Computed values

With PET-MAD-S 1.6 (machine-learned potential), we obtain for monoclinic TiMo₃Ge₈ in Pm a formation energy per atom of -0.18 eV/atom.

Calculations on monoclinic ordered WS₁.₂₅Te₀.₇₅ in Cm with r2SCAN+D3(BJ) (remark: doubtful: it includes the strain energy of another functional's geometry) yield a formation energy per atom of -0.62 eV/atom.

Calculations on rhombohedral NiSnBr₆ in R3 with SevenNet-0 (machine-learned potential) (remark: doubtful: it includes the strain energy of another functional's geometry) yield a formation energy per atom of -0.67 eV/atom.

Calculations on monoclinic HfTaSe₄ in P2/m with PBE+D3(BJ) yield a formation energy per atom of -1.04 eV/atom.

Calculations on HfSi in P63/mmc with r2SCAN (remark: doubtful: it includes the strain energy of another functional's geometry) yield a formation energy per atom of -0.49 eV/atom. Experiment gives HfSi (Pnma) a formation enthalpy of -142 kJ/mol (298 K).

Calculations on hexagonal TiAs in P6₃/mmc with PBEsol yield a formation energy per atom of -0.99 eV/atom.

Calculations on tetragonal ordered Sn₂.₅Ge₀.₅C₂ in I4̄ with PET-OMat-S+D3(BJ) (machine-learned potential) yield a formation energy per atom of 0.68 eV/atom.

With RPBE, we obtain for monoclinic LaYTaNbO₈ in C2 (remark: doubtful: it includes the strain energy of another functional's geometry) a formation energy per atom of -3.00 eV/atom.

With LDA, we obtain for orthorhombic ordered W₀.₅Mo₀.₅O₃ in Pmc2₁ (remark: doubtful: it includes the strain energy of another functional's geometry) a formation energy per atom of -2.33 eV/atom.

Calculations on trigonal ScCu₂InO₄ in P3̄m1 with r2SCAN yield a formation energy per atom of -1.98 eV/atom.

With PBE, we obtain for tetragonal BaSrScNbO₆ in P4/nmm a formation energy per atom of -3.07 eV/atom.

With MS2, we obtain for tetragonal RbAlF₄ in P4/mbm (remark: doubtful: it includes the strain energy of another functional's geometry) a formation energy per atom of -3.28 eV/atom.

With PET-MAD-S 1.6+D3(BJ) (machine-learned potential), we obtain for a free-standing 2D crystal of FeOCl-type TiNI (1-layer slab) a formation energy per atom of -1.47 eV/atom.

With r2SCAN, we obtain for Cu3Al4 in C2/m a formation energy per atom of -0.11 eV/atom.

With r2SCAN, we obtain for rhombohedral BiAsSeTe₂ in R3m (remark: doubtful: it includes the strain energy of another functional's geometry) a formation energy per atom of -0.14 eV/atom.

Calculations on 1T-FeCl₂ in P3̄m1 with PET-OMat-S (machine-learned potential) (remark: doubtful: it includes the strain energy of another functional's geometry) yield a formation energy per atom of -0.88 eV/atom. When FeCl2 (R-3m) is measured, the formation enthalpy is -341.8 kJ/mol (298 K, review of thermochemical data).

Calculations on triclinic InGa₃AlBP₆ in P1 with MACE-MPA-0 (machine-learned potential) yield a formation energy per atom of -0.30 eV/atom.

Calculations on monoclinic Fe₂Ni₃ in C2/m with PBEsol (remark: doubtful: it includes the strain energy of another functional's geometry) yield a formation energy per atom of 0.00 eV/atom.

Calculations on orthorhombic TaMo₂ in Fmmm with PBE yield a formation energy per atom of -0.09 eV/atom.

Calculations on rhombohedral IrCoSi₄ in R3̄m with SevenNet-l3i5 (machine-learned potential) yield a formation energy per atom of -0.50 eV/atom.

With LDA, we obtain for beta-FeB in Pnma (remark: doubtful: it includes the strain energy of another functional's geometry) a formation energy per atom of -0.50 eV/atom. Experiment gives it a formation enthalpy of -71.13 kJ/mol (298 K).

With PET-OMAD-S (machine-learned potential), we obtain for monoclinic NbSnS₄ in C2/m (remark: doubtful: it includes the strain energy of another functional's geometry) a formation energy per atom of -0.70 eV/atom.

With PBEsol, we obtain for hexagonal ScY₂AlO₆ in P6̄m2 (remark: doubtful: it includes the strain energy of another functional's geometry) a formation energy per atom of -3.50 eV/atom.

Calculations on Mg6ZnCdO8 in Cm with PW91 yield a formation energy per atom of -2.44 eV/atom.